monoclinic Cs5FeO4 (space group P2_1/c)
functional: r²SCAN+U+rVV10
computed min. direct gap: 1.83 eV

TmI3 (space group C2/m)
functional: HSE06
remark: 4f levels left out
computed min. direct gap: 3.64 eV
computed electronic band gap Eg with SOC included: 3.32 eV
computed direct band gap with SOC: 3.50 eV

triclinic C14H14BrN (space group P-1)
functional: HSE06
computed min. direct gap: 4.40 eV
computed electronic band gap Eg with SOC included: 4.39 eV

orthorhombic Tl5SbS4Cl2 (space group Amm2)
functional: HSE06
computed min. direct gap: 2.21 eV
computed electronic band gap Eg with SOC included: 1.78 eV
computed direct band gap with SOC: 2.10 eV

hexagonal Ba5Re3O15F (space group P6_3cm)
functional: HSE06
computed min. direct gap: 4.13 eV
computed electronic band gap Eg with SOC included: 4.04 eV
computed direct band gap with SOC: 4.10 eV

monoclinic LiTlHgF4 (space group P2_1/m)
functional: HSE06
computed min. direct gap: 3.64 eV
computed electronic band gap Eg with SOC included: 3.44 eV
computed direct band gap with SOC: 3.61 eV

CaYAgTeSe2 (space group Cmcm)
functional: HSE06
computed min. direct gap: 1.61 eV
computed electronic band gap Eg with SOC included: 1.51 eV
computed direct band gap with SOC: 1.51 eV

trigonal Rb3Li2UBr9 (space group P-3m1)
functional: HSE06
computed min. direct gap: 3.07 eV

triclinic Sb5(PO4)6 (space group P1)
functional: HSE06
computed min. direct gap: 2.34 eV
computed electronic band gap Eg with SOC included: 1.41 eV

Na2TlCu2Cl6 (space group P-1)
functional: HSE06
computed min. direct gap: 0.16 eV

trigonal EuMg2Bi2 (space group P-3m1)
functional: HSE06
computed min. direct gap: 1.04 eV
expt.: band gap 0.3 eV (powder, thermal gap from Arrhenius fit of intrinsic resistivity)

orthorhombic C12H12NaO12Tb (space group C222_1)
functional: HSE06
remark: 4f levels left out
computed min. direct gap: 3.77 eV